| Compound | Space group | System | measured | Method | Remark | Result |
|---|---|---|---|---|---|---|
| MgHg2SSe2 | Cmc21 | - | - | PBEsol | - | orientationally averaged effective hole mass (harmonic average) 0.137 m0; polycrystalline shear modulus in the Voigt-Reuss-Hill approximation 14.59 GPa; Young's modulus (Voigt–Reuss–Hill average) 40.06 GPa; Poisson's ratio (Hill) 0.373; speed of sound (longitudinal, polycrystalline) 3.357 km s⁻¹ |
| Co2NiCu | P21/m | - | - | BEEF-vdW | doubtful: it includes the strain energy of another functional's geometry | E_form 0.11 eV per atom |
| Sc5Pt4Zn | P4/mmm | - | - | MACE-MPA-0 (machine-learned potential) | - | lowest Γ-point phonon frequency excluding acoustic modes (imaginary reported as negative) 43.44 cm-1 |
| CaNa2Se2 | P-3m1 | lattice fixed to that of CaAg2Se2 | - | PBEsol | - | average electron effective mass 0.22 m0 |
| Ta4Nb7 | P-1 | -1.5% biaxial strain in the (001) plane | - | PET-MAD-S 1.6 (machine-learned potential) | - | strain-induced change in total energy 2.593 meV per atom; average in-plane stress (σxx + σyy)/2 (tensile > 0) -1.530 GPa |
| ZnGeTe | P3m1 | lattice fixed to that of HgGeTe | - | r2SCAN+rVV10 | - | elastic stiffness coefficient c11 21.92 GPa; elastic stiffness coefficient c12 -14.62 GPa; elastic stiffness coefficient c13 -19.52 GPa; elastic stiffness coefficient c33 -6.12 GPa; elastic stiffness coefficient c44 -12.11 GPa |
| Nb4VRu5 | P4/mmm | - | - | SevenNet-l3i5 (machine-learned potential) | - | cell volume per atom 15.7 Å^3/atom |
| CrSCl | Pmmn | +0.5% (001) biaxial strain | - | rev-vdW-DF2 | - | cell volume per atom 19.9 Å^3/atom |
| Sr2Ta2O7 | Cmc21 | -1.5% [010] uniaxial strain | unstrained Sr2Ta2O7 (Cmc21): volume = 13.84 Å³/atom (diffraction) | r2SCAN | - | cell volume per atom 13.9 Å^3/atom |
| Ni8CuRhAl10 | I4/mmm | +4.5% (001) biaxial strain | - | PBEsol | - | cell volume per atom 12.4 Å^3/atom |
| beta-SnS | - | uniaxial [010] strain of +1.6%, laterally clamped | unstrained SnS (Pnma): band gap = 1.08 eV (300 K, optical absorption) | HSEsol | - | theoretical band-gap energy 0.51 eV |
| ordered Cd0.5Mg0.5S0.5Se0.5 | R3m | - | - | r2SCAN | - | E_form -1.16 eV per atom |